DFT results

Experimentally, La1 Ni2 P2 (I4/mmm) has a volume of 15.47 Å³/atom (diffraction). r2SCAN meta-GGA predicts that La1 Ni2 P2 [No. 139] has an average volume per atom of 15.4 Å³ per atom.

In the lab, TiNi (P21/m) shows a volume of 13.69 Å³/atom (diffraction). PET-MAD-S 1.6 (machine-learned potential) predicts that B33 nitinol has an average volume per atom of 13.6 Å³ per atom.